compound	space group	case	theory	remark	theoretical band gap [eV]	measured
Zn2Mo3O8	P63mc	on the r2SCAN+U structure	r2SCAN0	-	3.87	band gap 1.75 eV (polar hexagonal A2Mo3O8 (kamiokite type), single crystal, optical transmittance)
K2Mn(SO4)2·2H2O	P-1	-	BLYP	-	2.53	-
wolframite nickel tungstate	-	-	HSE06	-	4.07	band gap 2.97 eV (wolframite)
CsBi3Se5	Pnma	-	r²SCAN	-	1.26	-
marcasite iron ditelluride	-	with r2SCAN cell and atomic positions	DD-r2SCANH with spin-orbit coupling	-	0.75	band gap 0.35 eV (electrical transport)
K3NaSn3Se8	P4/nbm	on the r2SCAN+rVV10 structure	G₀W₀@HSE06	-	3.14	K3NaSn3Se8 (tetragonal): band gap 2.2 eV
K2CeP2O8	I41/amd	with r2SCAN cell and atomic positions	DD-RSH-CAM with spin-orbit coupling	-	6.73	K2CeP2O8 (P21/c): band gap 2.46 eV (optical absorption)
double perovskite Ba2MgWO6	Fm-3m	-	r2SCAN0	-	5.49	-
tellurium tetraiodide	I41/amd	-	revPBE	it relaxed far from the starting structure	2.05	-
YbNaS2	R-3m	-	r2SCAN+D4	-	0.00	band gap 2.7 eV (optical absorption)
rock-salt lanthanum phosphide	Fm-3m	at the r2SCAN+rVV10 geometry	HSE06	-	0.14	-
ZnTmCsTe3	Cmcm	-	HSE06	4f levels left out	2.16	-
rutile titanium dioxide	-	with r2SCAN cell and atomic positions	r2SCAN0	-	4.42	band gap 3.0 eV (rutile, bulk)
red bronze KMo3O9	C2/m	-	LAK	-	0.67	-
fluorapatite (calcium fluoride phosphate)	-	-	revPBE+D3	-	5.85	-
Ba3Cr2O8	R-3m	-	B3LYP	-	2.38	-
rock-salt europium selenide	Fm-3m	-	AM05	-	0.00	optical gap 1.78 eV (absorption edge)
Sn3CdCs2Se8	P212121	-	r2SCAN0	-	3.19	band gap 2.16 eV (orthorhombic)
NaSmP2S6	P21/c	on the r2SCAN structure	HSE06	4f levels left out	3.75	-
VAgK2S4	Fddd	-	LAK	-	1.67	-
cesium arsenide	P63cm	-	r2SCANh	-	0.68	-
marcasite-type osmium diphosphide	-	with r2SCAN cell and atomic positions	G₀W₀@r2SCAN	-	1.18	optical gap 1.2 eV (at 300 K, by optical reflectance, on a polycrystal)
paraelectric antimony sulfoiodide	-	at the r2SCAN+rVV10 geometry	HSE06, changed by as much as spin-orbit coupling changes the semilocal one	-	2.03	optical gap 1.95 eV (paraelectric, 300 K, optical absorption edge)
LiSrBO3	P21/c	on the r2SCAN structure	r2SCAN0	-	7.33	LiSrBO3 (P21/c): optical gap 5.81 eV (powder, Gd-doped phosphor study, sol-gel, diffuse reflectance)